{"formula": "Nb2Bi2SrO9", "sg": "No. 36", "xc": "HSE06 hybrid DFT", "calculated direct band gap [eV]": 3.81, "expt.": "band gap = 3.43 eV (orthorhombic)"}
{"formula": "Fe2CdO4 spinel ferrite", "xc": "HSE06 hybrid DFT", "calculated direct band gap [eV]": 3.45, "expt.": "Fe2CdO4 (alloy, Fd-3m): smallest direct gap = 2.1 eV (film, 130 nm, optical absorption)"}
{"formula": "Ga4SnSe7", "sg": "Pc", "case": "on the r2SCAN+rVV10 structure", "xc": "G₀W₀@PBE", "calculated direct band gap [eV]": 2.83, "expt.": "band gap = 2.55 eV (monoclinic, single crystal)"}
{"formula": "tetragonal BaTiO3", "sg": "P4mm", "case": "on the r2SCAN structure", "xc": "HSE06 with spin-orbit coupling", "calculated direct band gap [eV]": 3.72, "expt.": "smallest direct gap = 3.05 eV (tetragonal, single crystal, 298 K, from k^2 extrapolation, optical absorption edge)"}
{"formula": "tetragonal LaOCl", "sg": "P4/nmm", "case": "on the r2SCAN structure", "xc": "r2SCAN0", "calculated direct band gap [eV]": 6.75}
{"formula": "ZnErCsTe3", "sg": "No. 63", "case": "at the r2SCAN+rVV10 geometry", "xc": "B3LYP", "remark": "4f levels left out", "calculated direct band gap [eV]": 2.51, "expt.": "band gap = 2.12 eV (approximate value)"}
{"formula": "Th2Se5", "sg": "No. 60", "xc": "B3LYP", "calculated direct band gap [eV]": 1.99}
{"formula": "Cr2O3", "sg": "No. 167", "xc": "r2SCANh", "calculated direct band gap [eV]": 4.05, "expt.": "Cr2O3 (corundum, R-3c): smallest direct gap = 3.2 eV (film, 300 K, UV-Vis-IR absorption)"}
{"formula": "hexagonal perovskite Ta4Ba5O15", "case": "with r2SCAN cell and atomic positions", "xc": "r2SCAN0", "calculated direct band gap [eV]": 5.61}
{"formula": "chalcopyrite InLiTe2", "sg": "No. 122", "xc": "PBE0", "calculated direct band gap [eV]": 2.93, "expt.": "band gap = 1.46 eV (chalcopyrite)"}
{"formula": "zinc-blende ZnS", "sg": "F-43m", "xc": "B3LYP", "calculated direct band gap [eV]": 3.35, "expt.": "band gap = 3.54 eV (zincblende, 300 K, direct)"}
{"formula": "In2Na2SiS6", "sg": "No. 9", "case": "with r2SCAN cell and atomic positions", "xc": "an optimally tuned hybrid with spin-orbit coupling", "calculated direct band gap [eV]": 4.37, "expt.": "band gap = 3.27 eV (monoclinic)"}
{"formula": "AlPrO3", "sg": "No. 167", "xc": "r2SCAN meta-GGA", "remark": "4f levels left out", "calculated direct band gap [eV]": 4.53}
{"formula": "cubic ZrBaO3", "sg": "No. 221", "xc": "BLYP", "calculated direct band gap [eV]": 3.44, "expt.": "smallest direct gap = 5.3 eV (cubic perovskite, Γ-Γ)"}
{"formula": "Co2SiO4", "sg": "No. 62", "xc": "RPBE", "calculated direct band gap [eV]": 0.39}
{"formula": "AsSeI", "sg": "P21/c", "xc": "r2SCANh", "calculated direct band gap [eV]": 2.47}